Simulation summary

We ran r2SCAN+U+rVV10 on delafossite AgFeO2 (space group R-3m, No. 166) and found that its calculated VBM–CBM gap is 1.49 eV. Experiment gives it an optical gap of 1.82 eV (3-layer polytype, powder, diffuse reflectance). When ZrMo2GaC2 (space group P63/mmc) is calculated with r²SCAN, the calculated VBM–CBM gap is 0.00 eV. We ran HSE06 on F8 Lu2 Pb1 (space group Cm, No. 8) and found that its calculated VBM–CBM gap is 7.20 eV. We ran HSE06 on Bi1 Cs1 Te4 (space group P4/nbm, No. 125) and found that its calculated VBM–CBM gap is 0.08 eV. When Al3 Cl3 I12 La2 (space group R3, No. 146) is calculated with HSE06, the calculated VBM–CBM gap is 3.80 eV. When ordered Rb0.5Li0.5AlSe2 (space group P21/m, No. 11) is calculated with HSEsol, the calculated VBM–CBM gap is 2.90 eV. When Nb1 O6 Sr2 Y1 (space group Fm-3m, No. 225) is calculated with HSE06, the calculated VBM–CBM gap is 4.53 eV. Experimentally, Nb1 O6 Sr2 Y1 (P21/c) has a band gap of 3.9 eV (powder, diffuse reflectance). When cubic perovskite CsMgF3 is calculated with r2SCAN0, the calculated VBM–CBM gap is 10.59 eV. When Cd1 Cs1 Nd1 Te3 (space group Cmcm, No. 63) is calculated with HSE06 (remark: 4f levels left out), the calculated VBM–CBM gap is 2.22 eV. We ran HSE06 on Ca1 H1 O2 V1 (space group P4/mmm, No. 123) and found that its calculated VBM–CBM gap is 2.05 eV. We ran HSE06 on Bi2 In1 K2 Na1 (space group P-4m2, No. 115) and found that its calculated VBM–CBM gap is 0.00 eV. When Ca2 O4 Ti1 (space group Fd-3m, No. 227) is calculated with r2SCANh, the calculated VBM–CBM gap is 5.42 eV.